Simulation summary

formula; space group; case; lab value; theory; result
HfZr3O8; P-4m2, tetragonal; +2.4% strain applied along the [110] axis; -; AM05; electron effective mass 0.79 m_e
NbAs; I41md; +2% biaxial strain in the (001) plane, other dimensions held; -; PET-OMAD-S (machine-learned potential); "strain-induced change in total energy 16.17 meV/atom; average in-plane normal stress (+ tensile, − compressive) 7.168 GPa"
m-HfO2; -; -1% (010) biaxial strain; unstrained HfO2 (monoclinic, P21/c): smallest direct gap 5.61 eV (powder, 300 K, diffuse reflectance); DFT (LDA); calculated lowest direct bandgap 4.005 eV
pyrochlore Y2Hf2O7; Fd-3m; at 16 GPa; -; WC; V/N 11.9 Å³ per atom
Rb5AgTe3; P-62m, hexagonal; under an applied pressure of 1 GPa; -; DFT-PBEsol; V/N 43.0 Å³ per atom
Sc2InGaO6; R3, rhombohedral; +1.5% (0001) biaxial strain; -; PW91; "strain-induced change in total energy 5.072 meV/atom; average in-plane normal stress (+ tensile, − compressive) 4.912 GPa"
L12 TiAl3; Pm-3m; -; -; WC; "density of states within about 0.2 eV of the Fermi energy 0.583 states/eV per atom; avg. Fermi velocity vF 5.204 10⁵ m/s"
Hg3Sn; C2/m; -; -; PET-OMAD-S (machine-learned potential); V/N 24.7 Å³ per atom